First-principles data

Compound, Space group, Case, measured, Functional, Remark, Result
W-Mn compound WMn, "Cmmm, No. 65", +2.25% [100]/[001] shear strain, -, MACE-MPA-0 (machine-learned potential), -, elastic strain energy 2.572 meV per atom; shear component of the stress tensor 2.624 GPa
NaBiS2, R-3m, -, "NaBiS2 (alloy, Fm-3m): band gap = 1.4 eV (nanostructure, optical absorption)", GW (G0W0 from PBE), -, theoretical minimum direct energy gap 2.288 eV
beta-VLi₃O₄, -, -, "highest zone-centre phonon = 884 cm⁻¹ (powder, infrared absorption)", r2SCAN meta-GGA, without LO-TO splitting, top zone-centre optical mode 853 cm^-1
SnHfSi₂O₈, "I4̄m2, No. 119", -, -, GGA-PBE, -, directional harmonic mean hole mass ⟨1/mh*⟩⁻¹ 2.349 m_0; polycrystalline shear modulus in the Voigt-Reuss-Hill approximation 94.14 GPa; isotropic Young's modulus in the Voigt–Reuss–Hill (VRH) scheme 243.8 GPa; single-crystal elastic constant C11 362.4 GPa; single-crystal elastic constant C12 52.83 GPa
Co2Cu, P-3m1, +3% biaxial strain in the (0001) plane, -, MEAM (force field), -, elastic strain energy 18.06 meV per atom; mean in-plane normal stress in the tension-positive convention 7.923 GPa
cementite-type Co₃C, -, "ε_[100] = -1.2%, uniaxial", -, GGA-PBEsol, -, mean atomic volume 9 Å³/atom
B20 MnSi, "P2₁3, No. 198", "ε_[111] = +1.6%, uniaxial", -, PET-OMat-S (machine-learned potential), -, "elastic strain energy 2.702 meV per atom; uniaxial stress (+ tensile, − compressive) 4.654 GPa"
MnHg₂VF₁₀ (manganese mercury vanadium fluoride), "P2₁/c, No. 14", -, -, PBE+U, -, ΔHf -2.4 eV/atom
Ca-Zn-Cu compound CaZn₂Cu₃, "Cmmm, No. 65", "ε_[100] = -3%, uniaxial", -, r2SCAN meta-GGA, -, theoretical band-gap energy 0.0 eV
α-NaFeO2-type InNaO₂, "R3̄m, No. 166", using the CuInO₂ cell parameters, -, GGA-PBEsol, -, mean nearest-neighbour (NN) spacing 1.982 Å; mean bond length between the Na site and its 2 nearest neighbours 1.930 Å
Sr2ScCrO5, Ima2, -, -, r2SCAN meta-GGA, -, largest single-site spin moment (m_max) 2.780 Bohr magnetons
hexagonal La₂O₂S, -, "biaxial ε∥ = +2.4%, (101̄0) plane", -, GW (G0W0 from PBE), -, theoretical minimum direct energy gap 5.041 eV
NiAs-type MnSb, "P6₃/mmc, No. 194", -, "ordered moment = 3.3 μB (powder, for Mn, 293 K, form factor extrapolated to H = 0, neutron diffraction)", GGA-PBEsol, not the ground state, DOS near EF (about ±0.2 eV) 0.936 states/eV per atom; Fermi-surface average of vF 3.766 10⁵ m/s; largest single-site spin moment (m_max) 3.340 Bohr magnetons
K₂TaNbO₆ (potassium tantalum niobium oxide), "P4mm, No. 99", -, -, GGA-PBE, doubtful, directional harmonic mean hole mass ⟨1/mh*⟩⁻¹ 1.545 m_0
KI, Fm-3m, -, melting point = 693 °C (NaCl type), r2SCAN meta-GGA, -, temperature of fusion (T_fus) 841.4 K
SnGeCO, "R3m, No. 160", -, -, GGA-PBEsol, -, directional harmonic mean hole mass ⟨1/mh*⟩⁻¹ 0.541 m_0